First-principles data

According to GGA-PBEsol, Nb<sub>5</sub>Mo<sub>3</sub> (P4/mmm, tetragonal) (remark: without LO-TO splitting) has a highest phonon wavenumber at q = 0 (without LO–TO splitting) of 255 1/cm.
According to DFT-LDA, Pb<sub>4</sub>CdSe<sub>5</sub> (R-3m, rhombohedral) has a computed direct band gap of 0.170 eV.
According to GGA-PBEsol, Bi2O2Se (I4/mmm) (+1.5% biaxial strain in the (110) plane) has a V/N of 18.6 Å³/atom. In the lab, unstrained Bi2O2Se (I4/mmm) shows a volume of 18.49 Å³/atom (diffraction).
At the r²SCAN level, TaFe<sub>2</sub>Ni (P4/mmm, tetragonal) (2.5 GPa) (remark: without LO-TO splitting) shows a highest phonon wavenumber at q = 0 (without LO–TO splitting) of 288 1/cm.
According to DFT-LDA, CsRbIn2O2 (Cm) has a lowest optical phonon frequency at Γ (imaginary shown as negative) of 54.57 1/cm.
At the GGA-PBEsol level, ordered Na<sub>1.5</sub>Li<sub>0.5</sub>Te (P-4m2, tetragonal) shows a m<sub>e</sub>* of 0.22 m_e.
According to HISS, Ru<sub>2</sub>NiAl<sub>3</sub> (Cmmm, orthorhombic) has a computed bandgap energy of 0.00 eV.
At the r²SCAN level, BaNiO3 (P63mc) (remark: doubtful) shows a V/N of 13.2 Å³/atom. In the lab, it shows a volume of 13.20 Å³/atom (diffraction).
According to HISS, NiAs-type ScTe (P63/mmc) (+2% uniaxial strain along [1-100]) has a V/N of 25.6 Å³/atom.
According to r²SCAN, ZrMoZn<sub>4</sub> (F-43m, cubic) (remark: without LO-TO splitting) has a highest phonon wavenumber at q = 0 (without LO–TO splitting) of 321 1/cm.
According to WC, Cd<sub>2</sub>AgZn (P4mm, tetragonal) (at the lattice parameters of Au<sub>2</sub>AgZn) has an electronic density of states near the Fermi level (within about 0.2 eV) of 0.235 states/eV per atom.
At the SevenNet-l3i5 (machine-learned potential) level, Rh2Co3Ni (C2/m) (+1% uniaxial strain along [001]) (remark: without LO-TO splitting) shows a highest phonon wavenumber at q = 0 (without LO–TO splitting) of 313 1/cm.
At the r²SCAN level, Ag<sub>4</sub>Al<sub>3</sub> (Immm, orthorhombic) (+2% biaxial strain parallel to (001)) shows a cell parameter a of 3.035 angstrom, a lattice parameter b of 3.999 angstrom, a c lattice constant of 19.34 angstrom, a density ρ of 7.253 g/cc, an avg. NN distance r<sub>NN</sub> of 2.726 angstrom and a d<sub>min</sub>(Ag–first shell) of 2.694 angstrom.
According to HSE, NaZnSb (P-6m2, hexagonal) has a computed direct band gap of 1.238 eV.
At the GGA-PBEsol level, Zn4SSeTe2 (I-42m) (remark: doubtful) shows a static ε<sub>r</sub> of 11.1.
At the GGA-PBEsol level, Y<sub>2</sub>InBiO<sub>7</sub> (Ama2, orthorhombic) shows a VRH shear modulus G of 70.12 GPa, an E<sub>Hill</sub> of 182.3 GPa, a maximum zone-centre phonon frequency ω<sub>max</sub> of the modelled cell of 692.2 1/cm, a ν (Hill average) of 0.300, a longitudinal wave speed c<sub>L</sub> in a polycrystal of 5.955 km s⁻¹ and a transverse sound velocity v<sub>t</sub> of the polycrystalline aggregate of 3.182 km s⁻¹.
At the MS1 level, BaMg<sub>2</sub>Cu<sub>2</sub> (I4/mmm, tetragonal) shows a V/N of 23.6 Å³/atom.
According to GGA-PBEsol, Sr2Se3 (I41md) (at 3 GPa) has a lowest optical phonon frequency at Γ (imaginary shown as negative) of 28.24 1/cm.
According to GGA-PBEsol, Ga3Al2P2N3 (R3m) has a C33 of 276.8 GPa, a C44 of 54.42 GPa, a ν (Hill average) of 0.291, a Vickers hardness (empirical model) of 9.092 GPa, a longitudinal wave speed c<sub>L</sub> in a polycrystal of 6.950 km s⁻¹ and a transverse sound velocity v<sub>t</sub> of the polycrystalline aggregate of 3.771 km s⁻¹.
At the r²SCAN level, ordered BeS<sub>0.5</sub>Se<sub>0.5</sub> (I-42d, tetragonal) (12 GPa) shows a cell parameter a of 4.833 angstrom, a c lattice constant of 9.662 angstrom, a density ρ of 3.798 g/cc, an avg. NN distance r<sub>NN</sub> of 2.068 angstrom, a d<sub>min</sub>(Be–first shell) of 2.042 angstrom and a longest Be bond length in the first coordination shell of 2.146 angstrom.
At the GGA-PBEsol level, ordered SrAgP<sub>0.5</sub>As<sub>0.5</sub> (P-6m2, hexagonal) shows a formation energy of -0.80 eV/atom.
At the r2SCAN+SOC level, Ta<sub>3</sub>Nb<sub>2</sub>Rh (P4/mmm, tetragonal) shows a V/N of 17.2 Å³/atom.
According to PET-MAD-S 1.6 (machine-learned potential), AuCuGa<sub>2</sub>O<sub>4</sub> (P-6m2, hexagonal) has a lowest optical phonon frequency at Γ (imaginary shown as negative) of 52.13 1/cm, a Tr(κ<sub>L</sub>)/3 at room temperature of 16.90 W/(m K), a phonon thermal conductivity κ<sub>ph</sub> in the plane normal to c at room temperature of 18.33 W/(m K), a c-axis component of the lattice thermal conductivity tensor at room temperature of 14.05 W/(m K) and a κ<sub>l</sub>,avg (300 K, no isotope scattering) of 17.09 W/(m K).
According to GGA-PBEsol, RbLiGeF<sub>6</sub> (P312, trigonal) (applied [0001]–[1-100] shear of +3.6%) has a strain energy E<sub>s</sub> of 0.886 meV/atom and a shear stress σ<sub>s</sub> of 0.506 GPa.
At the PET-OMat-S (machine-learned potential) level, RbAcSeTe (R3m, rhombohedral) shows a C44 of 14.03 GPa, a ν (Hill average) of 0.253, a longitudinal wave speed c<sub>L</sub> in a polycrystal of 2.890 km s⁻¹, a transverse sound velocity v<sub>t</sub> of the polycrystalline aggregate of 1.661 km s⁻¹ and a θ<sub>D</sub>^el of 159.8 K.
At the r²SCAN level, MoPt<sub>3</sub> (Pm-3m, cubic) shows an electronic density of states near the Fermi level (within about 0.2 eV) of 0.717 states/eV per atom, a Fermi-surface average of v<sub>F</sub> of 3.994 10⁵ m/s, a near-E<sub>F</sub> spin polarization of 66.63 % and a maximum spin magnetic moment on a single atom of 1.702 μB.
According to Stillinger-Weber (force field), ordered Hg<sub>0.5</sub>Zn<sub>0.5</sub>S<sub>0.5</sub>Se<sub>0.5</sub> (R3m, rhombohedral) (-1% biaxial strain parallel to (0001)) has a lowest optical phonon frequency at Γ (imaginary shown as negative) of 40.64 1/cm.
According to r²SCAN, ordered TiNiCuIn<sub>0.5</sub>Al<sub>0.5</sub> (P-4m2, tetragonal) has a phonon-limited in-plane resistivity ρ<sub>ab</sub> at room temperature of 34.07 micro-ohm cm, a c-axis electron-phonon resistivity at room temperature of 38.50 micro-ohm cm, an electron-phonon coupling constant λ of 0.276 and an electron MFP at room temperature of 5.439 nm.
According to GGA-PBEsol, FeAsF<sub>6</sub> (R-3, rhombohedral) (remark: not the ground state) has a net magnetic moment μ of 0.62 μ_B/atom.
According to HSE, ordered Ga<sub>0.25</sub>Al<sub>0.75</sub>As<sub>0.25</sub>Sb<sub>0.75</sub> (P3m1, trigonal) has a V/N of 27.7 Å³/atom.
At the r²SCAN level, Cu2CdSnS2Se2 (C2) (-0.75% biaxial strain in the (001) plane) shows a lowest optical phonon frequency at Γ (imaginary shown as negative) of 52.25 1/cm.
At the GGA-PBEsol level, MgCuZnCdSe<sub>4</sub> (I-4, tetragonal) (6 GPa) shows a V/N of 22.0 Å³/atom.